When Re3B (Cmcm) is measured, the volume is 12.21 Å³/atom (diffraction). Re3B [#63] was studied in BLYP, where its volume equals 13.0 Å3/atom. Measurements on CaMgSiO4 (Pnma) find a volume of 12.24 Å³/atom (diffraction). monticellite (CaMgSiO4) [Pnma] was studied in DFT (LDA), where its volume equals 11.7 Å3/atom. In the lab, BaSnS2 (P21/c) shows a volume of 28.57 Å³/atom (diffraction). Within SCAN, BaSnS2 [#14] is found to have a volume of 29.5 Å3/atom. In the lab, Bi2Ge3O9 (P63/m) shows a volume of 14.86 Å³/atom (diffraction). Bi2Ge3O9 [#176] was studied in revPBE+D3, where its volume equals 15.2 Å3/atom. Experimentally, Tl3CuNb2Se12 (P21/c) has a volume of 26.09 Å³/atom (175 K, diffraction). Tl3CuNb2Se12 [#14] was studied in optB86b-vdW, where its volume equals 26.4 Å3/atom. Experiment gives YNiSb (F-43m) a volume of 20.96 Å³/atom (diffraction). half-Heusler YNiSb was studied in DFT-PBEsol, where its volume equals 20.5 Å3/atom. When Ni2HfGa (Fm-3m) is measured, the volume is 13.81 Å³/atom (diffraction). Ni2HfGa [Fm-3m] was studied in r2SCAN0, where its volume equals 13.5 Å3/atom. Measurements on Ca2N (R-3m) find a volume of 24.02 Å³/atom (298 K, diffraction). Within MS2, Ca2N [R-3m] is found to have a volume of 23.9 Å3/atom.